Calculated properties

DFT (LDA) run on ordered TiSi₀.₅Ge₀.₅ (C2/m, monoclinic), +5.4% shear deformation between [001] and [010] finished: calculated VBM–CBM gap = 0.0 eV
CHGNet 0.3.0 (machine-learned potential) run on layered Li₂MnO₃, under uniaxial strain of -1.6% in the [010] direction finished: ΔE vs. the undeformed cell = 1.025 meV per atom, uniaxial tensile stress (negative in compression) = -2.562 GPa
DFT-PBE run on SbTe₄ (P4/mcc, tetragonal), -2.25% biaxial (001) strain at constant perpendicular cell length finished: average in-plane normal stress (+ tensile, − compressive) = -2.422 GPa
DFT-PBEsol run on HfTiV2N4 (P2/m) finished: V/N = 9 Å3/atom
PBE+D3 run on Cs₂CuInI₆ (Fm-3m, cubic), at a pressure of 4 GPa (remark: without LO-TO splitting) finished: top zone-centre optical mode = 162 cm-1
revPBE+D3 run on NaInO₂ (R-3m, rhombohedral), biaxially strained by +0.8% in the (0001) plane finished: ΔE vs. the undeformed cell = 1.176 meV per atom, average in-plane normal stress (+ tensile, − compressive) = 1.767 GPa
DFT-r2SCAN run on ordered Ta₀.₅Nb₀.₅P (Imm2, orthorhombic), Imm2 atomic arrangement with 50% mixed pairs finished: V/N = 16 Å3/atom
PBE0@PBE run on InAl₂N₃ (Cm, monoclinic) finished: calculated direct band gap = 3.465 eV
HSEsol run on Li₂AuCl₃ (P-3m1, trigonal) finished: calculated direct band gap = 3.267 eV
revPBE run on rock-salt TaC (Fm-3m) finished: V/N = 11 Å3/atom; vs observed: volume 11.04 Å³/atom (diffraction)
DFT-PBEsol run on NbZn₂ (Fd-3m, cubic) finished: frequency of the lowest Γ-point optical mode (negative values denote imaginary frequencies) = 104.7 cm-1
DFT-r2SCAN run on MnVO₃ (R3c, rhombohedral) (remark: doubtful: the gap is so narrow that the bands may be crossed or inverted) finished: calculated VBM–CBM gap = 0.0 eV
DFT-PBEsol run on Pt₂CoNi₂Al₅ (C2/m, monoclinic) finished: density of electronic states g(E) within roughly 0.2 eV on either side of the Fermi level = 0.420 states/eV per atom
DFT-PBEsol run on tetragonal GeS₂ (I-42d, tetragonal), biaxially strained by -1.5% in the (110) plane finished: out-of-plane strain ε⊥ for the (110) orientation = 1.639 %
DFT-PBE run on Ni2SSe (P-6m2), at 4.5 GPa finished: frequency of the lowest Γ-point optical mode (negative values denote imaginary frequencies) = 107.4 cm-1
PBEsol0 run on CdO (F-43m, cubic) finished: calculated VBM–CBM gap = 1.6 eV; vs observed: CdO (Fm-3m): optical gap 2.1 eV (mostly optical data, may exceed electronic gap)
DFT-PBEsol run on Pb2ZrTiO6 (Pmm2) finished: formation energy from the elements = -2.5 eV per atom
DFT-r2SCAN run on CoPdNiSi6 (Imm2) finished: longest center-to-vertex distance in the Ni coordination polyhedron = 2.349 Å
PET-OMat-S (machine-learned potential) run on Ge3Si3N8 (Pm), -1.5% biaxial strain in the (100) plane finished: V/N = 11 Å3/atom
DFT-HSE06 run on SrZrO₃ (R3m, rhombohedral) finished: calculated VBM–CBM gap = 4.9 eV
HSE06@PBE run on Ag2AlInTe4 (I-4), +1.6% biaxial strain in the (001) plane finished: calculated direct band gap = 1.340 eV
DFT-PBEsol run on La₂ScAlO₆ (P4/mmm, tetragonal), at a pressure of 7.5 GPa finished: relative volume change = -3.596 %
DFT-PBEsol run on YSc₇N₈ (P4/mmm, tetragonal) finished: V/N = 12 Å3/atom
DFT-r2SCAN run on zinc-blende CdS finished: single-crystal elastic constant C44 = 25.79 GPa